HISS run on ScSn (Cmcm, #63) (remark: without LO-TO splitting) finished: highest optical phonon frequency at Γ = 239 cm^-1
SevenNet-0 (machine-learned potential) run on V4MgC2Sb (P-6m2, #187) (remark: without LO-TO splitting) finished: highest optical phonon frequency at Γ = 545 cm^-1
DFT (r2SCAN) run on Y2O2Te (I4/mmm) (remark: without LO-TO splitting) finished: highest optical phonon frequency at Γ = 517 cm^-1
DFT (PBEsol) run on ordered Ta0.5Nb0.5Ru (P4/mmm, #123) (remark: without LO-TO splitting) finished: highest optical phonon frequency at Γ = 206 cm^-1
rVV10 run on YPSe4 (P-1, #2), at 0.5 GPa (remark: without LO-TO splitting) finished: highest optical phonon frequency at Γ = 431 cm^-1
MACE-MPA-0+D3(BJ) (machine-learned potential) run on BiAsSe (C2/m, #12), at 1 GPa (remark: without LO-TO splitting) finished: highest optical phonon frequency at Γ = 194 cm^-1
DFT (r2SCAN) run on LuAlO3 (Imma) (remark: without LO-TO splitting) finished: highest optical phonon frequency at Γ = 776 cm^-1
DFT (LDA) run on Pb2HgO2I2 (C2/m, #12) (remark: without LO-TO splitting) finished: highest optical phonon frequency at Γ = 503 cm^-1
DFT (PBEsol) run on Ca2ScO3Cl (P4/nmm) (remark: without LO-TO splitting) finished: highest optical phonon frequency at Γ = 695 cm^-1
PET-OMat-S (machine-learned potential) run on AuMgBi (C2/m, #12), on the lattice of AgMgBi (remark: without LO-TO splitting) finished: highest optical phonon frequency at Γ = 239 cm^-1
CHGNet 0.3.0 (machine-learned potential) run on SrAlO3 (Pm-3m), +1.5% shear strain between [110] and [001] (remark: without LO-TO splitting) finished: highest optical phonon frequency at Γ = 568 cm^-1
DFT (PBEsol) run on cesium chloride (P63/mmc, #194) (remark: without LO-TO splitting) finished: highest optical phonon frequency at Γ = 141 cm^-1; vs measured: CsCl (Pm-3m): highest zone-centre phonon = 101 cm⁻¹ (film, far-infrared transmission)